half-Heusler LaPdBi by PBE+D3 => B0 78 GPa
phenacite (beryllium silicate) by vdW-DF3-opt2 => a-axis lattice constant 12.517 Å, lattice constant c 8.280 Å; vs experimental value: a = 12.472, c = 8.252 Å (phenacite)
monoclinic Ga4SnSe7 in Pc, no. 7 by r2SCANh => formation energy per atom -0.7 eV atom⁻¹
hcp cadmium in P63/mmc, no. 194 by AM05, Reuss's bound, as under hydrostatic pressure => B0 47 GPa; vs experimental value: bulk modulus 46 GPa (298 K)
nitinol austenite by AM05 => modulus of elasticity in shear (isotropic) 30.2 GPa, E_iso 85.8 GPa, Poisson coefficient ν in the isotropic approximation 0.419, second-order elastic constant C11 193 GPa, second-order elastic constant C12 167 GPa, second-order elastic constant C13 167 GPa; vs experimental value: Young's modulus 83 GPa (austenite), Poisson's ratio 0.33 (austenite, typical value for wire), C11 180 GPa (B2), C12 150 GPa (B2); TiNi (phase not stated): shear modulus 27 GPa (parent (austenite) phase)
β-ferrous sulfate by r²SCAN => calculated energy gap 1.1 eV
rhombohedral K2Mg(CO3)2 (potassium magnesium carbonate) in R-3m, no. 166 by BEEF-vdW => second-order elastic constant C33 54.3 GPa, second-order elastic constant C44 12.4 GPa, second-order elastic constant C66 49.7 GPa
hexagonal Pt2B in P63/mmc, no. 194 by r²SCAN => volume 13 A^3/atom
orthorhombic Ba8Sn4S15 in Pca21, no. 29 by BLYP (remark: it relaxed far from the starting structure) => calculated smallest direct gap 2.00 eV; vs experimental value: band gap 2.31 eV (orthorhombic)
rhombohedral InF3 (indium fluoride) in R-3c, no. 167 by HSE06 => calculated smallest direct gap 6.32 eV; vs experimental value: band gap 8.2 eV
cubic ErPdSb in F-43m, no. 216 by r2SCANh => second-order elastic constant C33 163 GPa, second-order elastic constant C44 56.7 GPa, second-order elastic constant C66 56.7 GPa
tetragonal FeGa3 (iron trigallide) in P42/mnm, no. 136, single point on the r2SCAN geometry by RPA => crystal cohesive energy 3.34 eV atom⁻¹
cobalt triphosphide skutterudite by HSE06+D3 => formation energy per atom -0.6 eV atom⁻¹; vs experimental value: formation enthalpy -65 kcal/mol (298 K)
isoferroplatinum (FePt3) by HSE06+D3 => magnetization M 1.3 μB per atom; vs experimental value: FePt3 (disordered, Fm-3m): saturation moment per atom 1 μB (disordered by plastic deformation, 24.9 at.% Fe)
monoclinic LaVO4 (lanthanum vanadate) in P21/c, no. 14, single point on the r2SCAN geometry by TASK => calculated smallest direct gap 4.38 eV
Ba3V2O8 in R-3m by r2SCAN+D4 (remark: the highest of several in any direction) => Γ-point LO phonon wavenumber 938 1/cm
cubic Ca3Cr2Si3O12 in Ia-3d, no. 230 by r2SCAN0 => calculated energy gap 7.0 eV
inverse spinel nickel ferrite in Imma, no. 74 by HSE06 => top Γ-point phonon frequency ν_max with the long-range dipole-dipole (LO-TO) correction 716 1/cm
YVO4 in I41/amd by PBE+D3 => calculated smallest direct gap 2.92 eV; vs experimental value: band gap 3.8 eV
rhombohedral antimony telluride by HSE06+D3 => Debye characteristic temperature 220 K; vs experimental value: Debye temperature 160 K (approximate value)
orthorhombic Cs2ZnGe3Se8 in P212121, no. 19 by BLYP (remark: it relaxed far from the starting structure) => calculated energy gap 1.3 eV; vs experimental value: band gap 2.31 eV (orthorhombic)
orthorhombic KGaSnSe4 in I222, no. 23, using the r2SCAN-rVV10 relaxed structure by G₀W₀@PBE => calculated smallest direct gap 3.07 eV; vs experimental value: KGaSnSe4 (γ, cubic, Pa-3): band gap 2.1 eV
EuIrGe3 in I4mm by r2SCANh => formation energy per atom -0.6 eV atom⁻¹
tetragonal KAg2PS4 in I-42m, no. 121, single point on the r2SCAN geometry by G₀W₀@r2SCAN => calculated energy gap 2.5 eV; vs experimental value: band gap 2.92 eV (powder, optical absorption edge)